formula; space group; case; method; remark; result; lab value
MgCd₂ZnO₄ (0 1 0) surface; C2/m; 4.7 Å slab; HISS; -; calculated direct gap Eg,dir 1.278 eV; -
Ta₄IrRhNi₁₆; P1̄; -; GAM; doubtful: it includes the strain energy of another functional's geometry; mixing enthalpy with respect to C2/m Ta₂RhNi₈ and C2/m Ta₂IrNi₈ -0.204 meV atom⁻¹; -
TaW₇; P4̄m2; substitutional titanium impurity at the tantalum site, 1 out of 4; r2SCAN+SOC; -; average DOS within approximately ±0.4 eV of the Fermi level 0.505 states/eV per atom; -
TiPt₆Ga; P4/mmm; -; HISS; -; average DOS within approximately ±0.4 eV of the Fermi level 0.375 states/eV per atom; -
SnGe₅Si₈; R3m; neutral interstitial germanium, 42-atom host supercell; vdW-DF2; -; average DOS within approximately ±0.4 eV of the Fermi level 0.130 states/eV per atom; -
Ti₂Ru₃Ga (101̄0) surface; P3̄m1; 3.7 Å slab; DFT-HSE06; -; vacuum work function 4.19 eV; -
ScPdZn₄; F4̄3m; neutral hydrogen interstitial, 24-atom host supercell; DFT-r2SCAN; -; average DOS within approximately ±0.4 eV of the Fermi level 0.528 states/eV per atom; -
AlSb; P4₂/mnm; -; DFT-PBEsol; -; mean atomic volume 30.9 Å3/atom; AlSb (F-43m): volume = 28.86 Å³/atom (diffraction)